DFT results

ScIn3S6 (#25) by r2SCAN+rVV10 → volume 23.4 Å³/atom
c-zirconium(IV) nitride (#220) by DFT-r2SCAN → volume 11.1 Å³/atom [measured: volume = 10.94 Å³/atom (diffraction)]
BaCu4O5 (#51) by DFT-r2SCAN → volume 14.9 Å³/atom
GeSb2Se7 (#166) by r2SCAN+rVV10 → volume 23.9 Å³/atom
CuAuVO5 (Cmme) by r2SCAN+U → volume 14.0 Å³/atom
CaNiSnN2 (P21/m) by DFT-r2SCAN → volume 12.7 Å³/atom
Sc2CrMoN4 (#1) by DFT-r2SCAN → volume 10.4 Å³/atom
LaTaCuSi (#65) by DFT-r2SCAN → volume 20.4 Å³/atom
alpha-sodium metaaluminate (#166) by DFT-r2SCAN → volume 9.4 Å³/atom
Re(NH3)2O(OH)2·2H2O (#12) by r2SCAN+rVV10 → volume 7.8 Å³/atom
MgSb5 (#164) by r2SCAN+rVV10 → volume 29.3 Å³/atom
Ge3As6S (#12) by r2SCAN+rVV10 → volume 24.7 Å³/atom